CsCl-type caesium auride by LAK -> a 4.384 Å; vs observed: a = 4.258 Å (293 K, diffraction)
CdI2-type titanium(II) chloride by HSE06+D3 (remark: it relaxed far from the starting structure) -> a 3.615 Å, lattice constant c 5.704 Å; vs observed: a = 3.561, c = 5.875 Å
NaAl$_{11}$O$_{17}$ (sodium β-alumina) (P6$_3$/mmc, #194) by PBE0 -> a 5.590 Å, lattice constant c 22.567 Å; vs observed: a = 5.602, c = 22.626 Å (diaoyudaoite, single crystal)
VMoO$_5$ (vanadyl molybdate) (P4/n, #85) by PBEsol -> a 6.599 Å, lattice constant c 4.419 Å; vs observed: a = 6.608 Å
K$_3$SbS$_4$ (potassium tetrathioantimonate) (Cmc2$_1$, #36) by SCAN -> a 10.657 Å, cell parameter along the b axis 11.351 Å, lattice constant c 7.677 Å; vs observed: a = 10.712, b = 11.289, c = 7.705 Å (diffraction, on the paper's own axes)
L12 PdCu3 (Pm-3m) by PBEsol -> a 3.654 Å; vs observed: a = 3.662 Å (α', ordered Cu3Au type)
alunite (KAl$_3$(SO$_4$)$_2$(OH)$_6$) by PBE0 -> a 6.999 Å, lattice constant c 17.522 Å; vs observed: a = 6.981, c = 17.331 Å (alunite)
K$_2$EuGeSe$_5$ (P2$_1$/c, #14) by vdW-DF2 (remark: it relaxed far from the starting structure) -> a 12.220 Å, cell parameter along the b axis 10.293 Å, lattice constant c 9.102 Å, unit-cell angle β 89.39 degrees